DFT results

UCuP2 (I4/mmm), +1.5% biaxial strain in the (001) plane
functional: HSE06
calculated bandgap: 0.0 eV

Mg2SnSe4 (Fd-3m), +0.8% biaxial strain in the (001) plane
functional: LDA
calculated bandgap: 0.0 eV

Na2Sb2SeS3 (Pm)
functional: evGW0@r2SCAN
calculated bandgap: 1.7 eV

Ba₂SrAl₂As₄ (No. 12)
functional: r²SCAN
calculated bandgap: 0.6 eV

LaCe₂Fe₃Ge₉ (No. 42)
functional: SOGGA
calculated bandgap: 0.0 eV

HfSnSe₄ (No. 164), (0001) in-plane biaxial strain of +2%
functional: LDA
remark: doubtful: the gap is so narrow that the bands may be crossed or inverted
calculated bandgap: 0.0 eV

CHN₅O₃ (No. 9), under uniaxial strain of -2.4% in the [001] direction, other dimensions fixed
functional: HSE06+D3
calculated bandgap: 4.8 eV

NiF2 (Pa-3), on the lattice of PdF2
functional: GW (G0W0 from HSE06)
calculated bandgap: 7.3 eV
measured: unstrained NiF2 (P42/mnm): band gap = 9.0 eV

Zr₂Sn₂S₅Se₃ (No. 156)
functional: PBE0-1/3
calculated bandgap: 2.5 eV

C₈H₈O₂Te₂ (No. 2)
functional: mTASK
calculated bandgap: 1.0 eV

Ruddlesden-Popper strontium orthostannate (No. 139), -2% axial strain in the [110] direction
functional: HSE06
calculated bandgap: 4.6 eV
measured: unstrained Sr2SnO4 (Cmce): optical gap = 4.6 eV (roughly, at an unstated temperature, by optical absorption)

Na₂LiAu₃C₆ (No. 155)
functional: PBEsol
calculated bandgap: 1.7 eV

Ba₂TaTiO₆ (No. 123)
functional: HSE06
calculated bandgap: 0.0 eV

Hf₄Ga₂S (No. 12)
functional: r²SCAN
calculated bandgap: 0.0 eV

SrCuSeF (P4/nmm)
functional: GW (G0W0 from r2SCAN)
calculated bandgap: 2.4 eV
measured: SrCuSeF (P4/nmm): band gap = 2.8 eV (film, UV-vis-NIR optical transmission)

TiSiC2 (R3m), R3m order with 12% unlike pairs
functional: PBEsol
calculated bandgap: 0.5 eV